Simulation summary

* Cd3HgSe2Te2 [P3m1, no. 156], neutral Vac_Cd center (site 3 of 3), 32 atoms/cell: GGA-PBEsol mean outward shift of the defect site's first shell of neighbours -0.184 Å, largest shift of a host atom 0.369 Å
* manganese phosphorus trisulfide [C2/m, no. 12]: LDA calculated widest gap near the Fermi level 0.808 eV, calculated gap between filled and empty levels 0.808 eV; vs measured: band gap = 3.0 eV
* Pb3SSeTe [I4mm, no. 107], (100) surface plane, thickness t = 6.5 Å: GGA-PBE (remark: doubtful: it includes the strain energy of another functional's geometry) surface energy 0.3 J/m²
* gold, (311) slab, thickness: approx. 12 Å: GGA-PBEsol density of states within about 0.2 eV of the Fermi level 0.305 states/eV per atom
* ClCsFH [Ima2, no. 46], Se_Cl center, on 1 of 8 sublattice sites: LDA net spin moment of the cell 1 μB, largest spin moment on one atom 0.212 μB
* CGeSn2 [R3m, no. 160]: PET-OMat-S (machine-learned potential) shear modulus (Hill average) 29.46 GPa, Young's modulus (Hill average) 76.24 GPa, elastic constant C11 95.63 GPa, elastic constant C12 42.07 GPa, elastic constant C13 39.55 GPa, elastic constant C33 124.4 GPa
* Sr2HfSnO6 [I4/m], (100) surface, 11.3 Å film: LDA surface energy 1.4 J/m²
* Li4CaMgSi2 [R3m], (11-20) surface, 9.0 Å film: r²SCAN+D4 (remark: doubtful: it includes the strain energy of another functional's geometry) surface energy 0.8 J/m²